DFT results

| Crystal | Space group | Case | Functional | Result | experiment |
|---|---|---|---|---|---|
| 1T-PtTe₂ | - | point defect Al_Pt, 1 out of 9 | DFT (r2SCAN) | ΔE_sub 0.12 eV | - |
| Ga₅Mg (110) surface | No. 12 | 7.3 Å thick film | BEEF-vdW | density of states within about 0.2 eV of the Fermi energy 0.287 states/eV per atom | - |
| hexagonal Ta₂N (112̄0) surface | No. 162 | 5.3 Å thick film | hybrid DFT (HSE06) | E_vac − E_F 3.87 eV | - |
| Sc3In3Ga2N8 | C2/m | neutral In-on-Sc antisite (site 2 of 2), 48-atom cell, from the pure elements | DFT (r2SCAN) | defect formation energy 4.47 eV | - |
| bcc V | - | - | PET-OMat-S (machine-learned potential) | volume 13.4 Å^3/atom | volume = 13.82 Å³/atom (diffraction) |
| ScY₄Sb₅ (100) surface | No. 87 | 9.6 Å thick film | hybrid DFT (HSE06) | calculated E_g 0.18 eV | - |
| TaSe2 | P-6m2 | Sb substituting for Se (site 3 of 4), 1 in 24 | r²SCAN+D3(BJ) | ΔE_sub 2.30 eV | - |
| Co₃TaTi₂ (101) surface | No. 123 | 11.0 Å thick film | EAM (force field) | γ_surf 2.02 J/m2 | - |